We ran PBE+D3 on CsErZnSe3 in Cmcm and found that its lattice constant a is 4.085 Å, its lattice constant b is 15.834 Å and its lattice constant c is 10.769 Å. Measurements on CsErZnSe3 (Cmcm) find a = 4.117, b = 15.816, c = 10.857 Å (153 K, diffraction, on the paper's own axes).

When LaIr$_{3}$ in #166 is calculated with PBE, the lattice constant a is 5.409 Å and the lattice constant c is 26.702 Å. Experimentally, it has a = 5.32, c = 26.34 Å (rhombohedral PuNi3 type, hexagonal setting, diffraction).

We ran r2SCAN on lithium strontium aluminum fluoride (LiSAF) and found that its lattice constant a is 5.060 Å and its lattice constant c is 10.295 Å. As measured, it has a = 5.07, c = 10.19 Å (single crystal).

When orthorhombic LaGaO3 in Pnma is calculated with vdW-DF3-opt2, the lattice constant a is 5.525 Å, the lattice constant b is 7.812 Å and the lattice constant c is 5.532 Å. In the lab, it shows a = 3.89 Å (perovskite, on the paper's own axes).

We ran revTPSS on KIn(TeO3)2 in Pnma and found that its lattice constant a is 13.301 Å, its lattice constant b is 5.884 Å and its lattice constant c is 8.305 Å. Measurements on it find a = 13.304, b = 5.834, c = 8.251 Å (298 K, diffraction, on the paper's own axes).

When C15 ScAl$_{2}$ is calculated with r2SCAN, the lattice constant a is 7.556 Å. In the lab, it shows a = 7.58 Å (powder XRD).

We ran LDA on calcium metatantalate (CaTa$_{2}$O$_{6}$) in #62 and found that its lattice constant a is 10.984 Å, its lattice constant b is 7.425 Å and its lattice constant c is 5.262 Å. Measurements on it find a = 11.068, b = 7.505, c = 5.378 Å (diffraction, on the paper's own axes).

We ran r2SCANh on perovskite YTiO$_{3}$ in #62 and found that its lattice constant a is 5.707 Å, its lattice constant b is 7.579 Å and its lattice constant c is 5.310 Å. When it is measured, a = 5.689, b = 7.609, c = 5.335 Å (293 K, diffraction, on the paper's own axes).